## AlInPSb (space group P3m1, #156)
r²SCAN results
D(E) averaged from about 0.2 eV below to about 0.2 eV above EF: 0.021 states/eV per atom

## InSnTe2 (space group P4/mmm), -1% biaxial strain in the (001) plane
GGA-PBEsol results
remark: doubtful
D(E) averaged from about 0.2 eV below to about 0.2 eV above EF: 0.403 states/eV per atom

## SiC (space group R3m)
r²SCAN results
D(E) averaged from about 0.2 eV below to about 0.2 eV above EF: 0.144 states/eV per atom

## PtRhW₆ (space group P4/mmm, #123)
LAK results
D(E) averaged from about 0.2 eV below to about 0.2 eV above EF: 0.773 states/eV per atom

## NiPtFe (space group P3m1, #156), (0001)-plane biaxial strain: -1%
PW91 results
D(E) averaged from about 0.2 eV below to about 0.2 eV above EF: 0.893 states/eV per atom
mean Fermi speed: 3.908 10⁵ m/s
near-EF spin polarization: -58.49 %
maximum atom-resolved spin moment: 2.780 μ_B
E_strain: 3.629 meV/atom
mean in-plane stress σ∥ (positive = tensile): -4.357 GPa

## RuHfN₂ (space group P3̄m1, #164)
LAK results
D(E) averaged from about 0.2 eV below to about 0.2 eV above EF: 0.407 states/eV per atom

## perovskite VSrO₃
RPBE results
D(E) averaged from about 0.2 eV below to about 0.2 eV above EF: 0.341 states/eV per atom
near-EF spin polarization: 18.02 %
maximum atom-resolved spin moment: 0.359 μ_B

## LaAgV2O6 (space group P4/mmm), at 8 GPa
GGA-PBEsol results
D(E) averaged from about 0.2 eV below to about 0.2 eV above EF: 0.361 states/eV per atom
maximum atom-resolved spin moment: 0.366 μ_B

## Pd₃FeMn₂ (space group Pmmm, #47)
GGA-PBE results
remark: not the ground state
D(E) averaged from about 0.2 eV below to about 0.2 eV above EF: 0.706 states/eV per atom
near-EF spin polarization: -57.87 %
maximum atom-resolved spin moment: 3.643 μ_B

## AuO₂ (gold dioxide) (space group Fmmm, #69), (001)-plane biaxial strain: -3%
DFT-LDA results
D(E) averaged from about 0.2 eV below to about 0.2 eV above EF: 0.885 states/eV per atom
mean Fermi speed: 2.268 10⁵ m/s
E_strain: 17.27 meV/atom
mean in-plane stress σ∥ (positive = tensile): -6.767 GPa

## CdSiSe₂ (space group P6̄m2, #187), -3% [0001] uniaxial strain
GGA-PBEsol results
D(E) averaged from about 0.2 eV below to about 0.2 eV above EF: 0.258 states/eV per atom

## ZrHf₂C₂N (space group P3̄m1, #164)
WC results
D(E) averaged from about 0.2 eV below to about 0.2 eV above EF: 0.166 states/eV per atom

## tetragonal dimolybdenum boride
optB88-vdW results
D(E) averaged from about 0.2 eV below to about 0.2 eV above EF: 0.722 states/eV per atom

## Eu3PBi (space group P-6m2)
r²SCAN results
D(E) averaged from about 0.2 eV below to about 0.2 eV above EF: 0.555 states/eV per atom
near-EF spin polarization: 97.09 %
maximum atom-resolved spin moment: 6.823 μ_B

## AlRuTaTi (space group P4mm, #99)
rSCAN results
D(E) averaged from about 0.2 eV below to about 0.2 eV above EF: 1.089 states/eV per atom
mean Fermi speed: 2.538 10⁵ m/s

## HfN (hafnium nitride) (space group P6₃/mmc, #194)
PW91 results
D(E) averaged from about 0.2 eV below to about 0.2 eV above EF: 0.254 states/eV per atom

## TlCo₂S₂ (space group I4/mmm, #139)
DFT-LDA results
D(E) averaged from about 0.2 eV below to about 0.2 eV above EF: 0.799 states/eV per atom
near-EF spin polarization: 9.90 %
maximum atom-resolved spin moment: 0.617 μ_B
observed: ordered moment = 0.82 μB (for Co, saturated moment per Co)

## KNa3Ga6 (space group I4mm)
AM05 results
D(E) averaged from about 0.2 eV below to about 0.2 eV above EF: 0.071 states/eV per atom

## Sn3SiGe4 (space group P-43m), -1.2% biaxial strain in the (001) plane
GGA-PBEsol results
D(E) averaged from about 0.2 eV below to about 0.2 eV above EF: 0.028 states/eV per atom
E_strain: 2.553 meV/atom
mean in-plane stress σ∥ (positive = tensile): -1.220 GPa

## InCuCo (space group P6₃/mmc, #194)
GGA-PBE results
D(E) averaged from about 0.2 eV below to about 0.2 eV above EF: 0.655 states/eV per atom
near-EF spin polarization: -39.04 %
maximum atom-resolved spin moment: 1.271 μ_B

## SbSe (space group P6₃/mmc, #194)
PBE+rVV10L results
remark: doubtful
D(E) averaged from about 0.2 eV below to about 0.2 eV above EF: 0.518 states/eV per atom
mean Fermi speed: 7.219 10⁵ m/s

## rock-salt indium monotelluride, P = 1 GPa
PBE+D3 results
D(E) averaged from about 0.2 eV below to about 0.2 eV above EF: 0.471 states/eV per atom

## Ga3InN4 (space group Pm-3m)
DFT-LDA results
D(E) averaged from about 0.2 eV below to about 0.2 eV above EF: 0.072 states/eV per atom
Voigt–Reuss–Hill shear modulus: 134.7 GPa
Young's modulus E in the Hill approximation: 336.6 GPa
elastic stiffness c11: 338.7 GPa
elastic stiffness c12: 166.1 GPa
elastic stiffness c44: 181.6 GPa

## Fe (space group Im-3m), -0.8% biaxial strain in the (001) plane
r²SCAN results
D(E) averaged from about 0.2 eV below to about 0.2 eV above EF: 0.879 states/eV per atom
mean Fermi speed: 3.919 10⁵ m/s
near-EF spin polarization: 10.59 %
maximum atom-resolved spin moment: 2.377 μ_B
observed: unstrained Fe (Im-3m): ordered moment = 2.18 μB (for Fe, net of 3d and 4s parts, neutron diffraction)